Computed values

[HSE06+D3(BJ)] LaInS3 (Cmc21): computed band gap = 2.65 eV
[hybrid DFT (HSE06)] B₅P₂AsSb₂ (P1, no. 1), P1 ordering, 56% unlike pairs: computed band gap = 1.58 eV
[hybrid DFT (HSE06)] Pd₃Ag₂Sn (Cmmm, no. 65): computed band gap = 0.00 eV
[hybrid DFT (HSE06)] Pb₄SO₃ (P-43m, no. 215), lattice parameters set to Ba₄SO₃ values: computed band gap = 0.80 eV
[DFT-PBEsol] MnP-type RuP: computed band gap = 0.00 eV
[r2SCAN+D3(BJ)] C₅H₉Br₄Hg₂NO₂ (P1, no. 1), lattice parameters set to C₅H₉Cl₄Hg₂NO₂ values: computed band gap = 3.14 eV
[DFT (LDA)] CoNiAgCu (Pmm2, no. 25), ε_[001] = +0.5%, uniaxial: computed band gap = 0.00 eV
[HSE12s] La₂TiN₂Se₂ (I4/mmm, no. 139): computed band gap = 1.08 eV
[vdW-DF2] KInO₂ (R-3m, no. 166): computed band gap = 2.29 eV
[mBEEF] Co₃Pd₂Si₅ (P4/mmm, no. 123), lattice parameters set to Co₃Ni₂Si₅ values: computed band gap = 0.00 eV
[r2SCAN0] corundum-type In₂O₃ (R-3c, no. 167), strained +1.5% in shear between [0001] and [1-100]: computed band gap = 3.88 eV [observed: unstrained In2O3 (corundum (α), R-3c): optical gap = 3.7 eV]
[HSE03] Pb₂TiO₄ (I4/mmm, no. 139): computed band gap = 2.27 eV
[hybrid DFT (HSE06)] Ca₂ZnSb₂ (C2/m, no. 12), +1% (010) biaxial strain: computed band gap = 0.26 eV
[HSE06+D3(BJ)] Sn2ZrSeTe5 (P3m1): computed band gap = 0.00 eV
[DFT-PBEsol] Ti3Re8Al (P3m1), -3% biaxial strain in the (0001) plane: computed band gap = 0.00 eV
[DFT-PBEsol] Nb₂PdS₄ (C2/m, no. 12): computed band gap = 0.00 eV
[HISS] Fe7Ni2 (P-3m1): computed band gap = 0.00 eV
[PBEsol+DMFT] Cu₂ZnVS₄ (I-4, no. 82): computed band gap = 0.00 eV
[hybrid DFT (HSE06)] BaCu2InSe3S (Cm), -4.5% uniaxial strain along [010]: computed band gap = 0.00 eV
[hybrid DFT (HSE06)] Hf₃Co₂Ag₃ (P-62m, no. 189): computed band gap = 0.00 eV
[hybrid DFT (HSE06)] C11b Cr₂Al (I4/mmm, no. 139), ε_[100] = +1%, uniaxial: computed band gap = 0.00 eV
[B3PW91] Mg₃Zn₃S₅Se (P1, no. 1), ε_[100] = +2.4%, uniaxial: computed band gap = 3.92 eV
[ωB97X] C12H4I4Se2S4 (P-1), at 6 GPa: computed band gap = 3.69 eV
[HSE03] Ba4Zn6TlSiSn8 (I-42m): computed band gap = 0.00 eV
[PBEsol+DMFT] cubic perovskite SrFeO3 (Pm-3m), +2% biaxial strain in the (111) plane: computed band gap = 0.00 eV [observed: SrFeO3 (Pm-3m): band gap = 0.0 eV (film, ellipsometry)]
[DFT (LDA)] ScGaN₂ (P3m1, no. 156), at 3 GPa: computed band gap = 2.24 eV
[OFR2] In₃AsSb₂ (P-3m1, no. 164), ε_[0001] = -1.6%, uniaxial: computed band gap = 0.00 eV
[DFT (LDA)] B1 CrC: computed band gap = 0.00 eV
[HSEsol] C₂₄H₁₈N₆ (P-1, no. 2): computed band gap = 0.45 eV
[DFT-PBEsol] MgZn₃Se₄ (P-43m, no. 215), lattice parameters set to MgZn₃Po₄ values: computed band gap = 0.39 eV
[DFT (r2SCAN)] CMn₂ (C2/m, no. 12), +−+− spin arrangement: computed band gap = 0.00 eV
[hybrid DFT (HSE06)] BaCoSn₃ (I4mm, no. 107): computed band gap = 0.00 eV